InBAsSb (Pmm2); r2SCAN meta-GGA; mean density of states in a window of roughly ±0.2 eV centred on EF: 0.429 states/eV per atom; ⟨vF⟩: 6.612 10⁵ m/s
cubic perovskite BaBiO3; r2SCAN meta-GGA; cell volume per atom: 17 Å³/atom [lab value: BaBiO3 (C2/m): volume = 16.42 Å³/atom (diffraction)]